| Compound | Space group | Case | Method | Calculated E_gap [eV] | experimental value |
|---|---|---|---|---|---|
| germanium monoselenide | Cmcm | - | rev-vdW-DF2 | 0.40 | GeSe (Pnma): band gap 1.08 eV (indirect) |
| Cs2KSbI6 | Fm-3m | - | GLLB-SC | 3.83 | - |
| In₄GaAlP₆ | Cm | +3% uniaxial strain along [100], other dimensions held | HSE | 1.69 | - |
| Al₃InN₄ | P4̄3m | at 3 GPa | r²SCAN+D4 | 3.00 | - |
| V₂NbN₃ | P3̄m1 | - | GGA-PBE | 0.00 | - |
| Zn4Ga7Al | Amm2 | on the lattice of Au4Ga7Al | GGA-PBEsol | 0.00 | - |
| VNbSiN | R3m | at 1.5 GPa | GGA-PBE | 0.00 | - |
| Ga₄Te₃Se | P3̄m1 | P-3m1 order with 17% unlike pairs | PBE+D4 | 0.15 | - |
| AgNaO | P4/mmm | at 2.5 GPa | r²SCAN | 0.00 | - |
| cubic perovskite lead metastannate | - | on the lattice of CaSnO3 | GW (G0W0 from PBE) | 3.24 | unstrained PbSnO3 (Fd-3m): band gap 2.8 eV (powder, UV-vis diffuse reflectance) |
| NaLiNb2O6 | R3 | +3% uniaxial strain along [0001], other dimensions held | GGA-PBE | 3.30 | - |
| Li4C2PN3 | Amm2 | +2.4% uniaxial strain along [001] | HSE06@PBE | 3.08 | - |
| barium tin oxide | R32 | - | HSE06@PBE | 2.53 | BaSnO3 (cubic perovskite, Pm-3m): band gap 2.99 eV (single crystal, 298 K, indirect, melt-grown, undoped, optical absorption) |
| Co₃NiCu₂ | Cm | -1% uniaxial strain along [010] | GGA-PBE | 0.00 | - |
| Ga₂AlAs₃ | Imm2 | +0.8% biaxial strain in the (001) plane | GLLB-SC | 1.48 | - |
| MnNiAlSn | F4̄3m | on the lattice of MnNiGaSn | AM05 | 0.00 | - |